Formula, Space group, Theory, Volume per atom [Å^3/atom], experiment
barium chromium oxide BaCr2O4, Pmmn, r2SCAN, 13.4, volume = 13.37 Å³/atom (diffraction)
Ir-Bi compound IrBi2, Pnnm, r2SCAN+rVV10, 25.0, -
Pu-Zn-Ga compound Pu2ZnGa3, P6_3/mmc, r2SCAN, 19.3, -
AsSbSe2Te, R3m, r2SCAN+rVV10, 26.8, -
dysprosium niobium oxide DyNbO4, I4_1/a, r2SCAN+rVV10, 12.2, -
C54 Si2Ti, -, r2SCAN, 14.0, volume = 14.14 Å³/atom (diffraction)
lithium gold oxide Li3AuO3, P4_2/mnm, r2SCAN+rVV10, 10.4, volume = 10.60 Å³/atom (diffraction)
Fe-Ni compound Fe5Ni7, C2/m, r2SCAN, 11.1, -